formula	symmetry	case	method	remark	result	measured
orthorhombic VTe	Cmcm	(001) in-plane biaxial strain of +2%	MACE-MPA-0+D3(BJ) (machine-learned potential)	-	elastic strain energy 5.883 meV atom⁻¹; mean in-plane normal stress in the tension-positive convention 2.363 GPa	-
orthorhombic CoPtAgCu	Pmm2	-	EAM (force field)	without LO-TO splitting	highest phonon wavenumber at q = 0 (without LO–TO splitting) 251 cm-1	-
tetragonal GdBi2O4Cl	P4/mmm	(001) in-plane biaxial strain of -3%	DFT (PBEsol)	without LO-TO splitting	highest phonon wavenumber at q = 0 (without LO–TO splitting) 554 cm-1	-
Nb3Si5C8	P3m1	-	SevenNet-l3i5 (machine-learned potential)	-	formation energy per atom -0.02 eV/atom	-
rhombohedral InGa3Sb3As	R3m	under uniaxial strain of -3% in the [11-20] direction, other dimensions fixed	vdW-DF2	-	elastic strain energy 6.596 meV atom⁻¹; uniaxial tensile stress (negative in compression) -2.148 GPa	-
tetragonal FeMnPt3Ni	P4mm	pressurized to 4 GPa	DFT (PBEsol)	not the ground state	(V − V_0)/V_0 -2.867 %	-
orthorhombic Ag7Al	Pmmm	-	DFT (PBEsol)	-	compression modulus 118 GPa	-
AgInSb	I4mm	-	HSE06 hybrid DFT	-	N(E) within ~0.2 eV of E_F 0.367 states/eV per atom; mean Fermi speed 10.17 10⁵ m/s	-
trigonal NbMoCo	P3m1	-	r2SCAN meta-GGA	-	V/N 15.1 A^3/atom	-
tetragonal LaTi2BiO6	I4mm	-	PET-OMat-S (machine-learned potential)	without LO-TO splitting	highest phonon wavenumber at q = 0 (without LO–TO splitting) 802 cm-1	-
monoclinic Pb2GeTe4	P21/m	-	r2SCAN meta-GGA	-	N(E) within ~0.4 eV of E_F 0.197 states/eV per atom	-
WMoS4	Pmma	-	HSE06+D3	-	calculated band gap 1.54 eV	WMoS4 (alloy, P63/mmc): band gap = 1.4 eV (photoluminescence at ambient conditions)
tetragonal V3MoC4	P4/mmm	at the lattice parameters of V3CrC4	GFN1-xTB (tight binding)	-	C44 80.25 GPa; Poisson's ratio (Hill) 0.318; aggregate compressional wave velocity V_P 8.214 km/s; S-wave velocity of the polycrystalline material 4.245 km/s; elastic Debye temperature θ_D 700.0 K	-
tetragonal Sc3Pt2In	P4/mmm	-	PET-OMat-S (machine-learned potential)	-	C44 49.63 GPa; Poisson's ratio (Hill) 0.321; aggregate compressional wave velocity V_P 4.128 km/s; S-wave velocity of the polycrystalline material 2.118 km/s; elastic Debye temperature θ_D 261.7 K	-
Cu2Sb-type MnAlGe	P4/nmm	+0.5% uniaxial strain along [100]	r2SCAN meta-GGA	doubtful	V/N 14.9 A^3/atom	unstrained MnAlGe (P4/nmm): volume = 15.15 Å³/atom (diffraction)
hexagonal LaPd4Zn	P-6m2	-	GAM	-	formation energy per atom -0.51 eV/atom	-